DFT (r2SCAN) run on Zn2InSbO6 (R3, no. 146) finished: volume per atom = 11.3 Å3/atom
DFT (r2SCAN) run on Ba2CuO4 (I4/mmm, no. 139) finished: volume per atom = 14.8 Å3/atom
r2SCAN+rVV10 run on Ba2CaIn2P4 (C2/m, no. 12) finished: volume per atom = 26.8 Å3/atom
DFT (r2SCAN) run on Ba3In2O5Se (P4/mmm, no. 123) finished: volume per atom = 19.0 Å3/atom
DFT (r2SCAN) run on BaCa6O(PO4)4 (R-3m, no. 166) finished: volume per atom = 13.0 Å3/atom; vs experiment: BaCa6O(PO4)4 (C2/m): volume = 13.06 Å³/atom (294 K, diffraction)
r2SCAN+U run on MnH2CPO6 (C2/m, no. 12) finished: volume per atom = 10.5 Å3/atom
DFT (r2SCAN) run on CaZrV2O8 (I-4m2, no. 119) finished: volume per atom = 12.6 Å3/atom
DFT (r2SCAN) run on Mg2HfO4 (C2/m) finished: volume per atom = 12.8 Å3/atom
DFT (r2SCAN) run on Li4(BH4)(NH2)3 (I2_13, no. 199) finished: volume per atom = 8.0 Å3/atom; vs experiment: volume = 8.42 Å³/atom (293 K, diffraction)
r2SCAN+U run on V(BF4)F (C2/c) finished: volume per atom = 13.1 Å3/atom
r2SCAN+U run on norbergite-type Fe3BO6 finished: volume per atom = 9.6 Å3/atom; vs experiment: volume = 9.57 Å³/atom (diffraction)
DFT (r2SCAN) run on Cu3GeO2(PO4)2 (P21/m) finished: volume per atom = 11.3 Å3/atom
DFT (r2SCAN) run on CaCoN (P4_2/mmc, no. 131) finished: volume per atom = 14.9 Å3/atom
r2SCAN+rVV10 run on KCuUSe3 (Cmcm) finished: volume per atom = 26.0 Å3/atom
DFT (r2SCAN) run on Ba2YbBiO6 (R-3) finished: volume per atom = 15.6 Å3/atom
DFT (r2SCAN) run on SrAs2O6 (P6_3/mcm, no. 193) finished: volume per atom = 12.5 Å3/atom
DFT (r2SCAN) run on SrNp2F12 (I4/mcm, no. 140) finished: volume per atom = 16.2 Å3/atom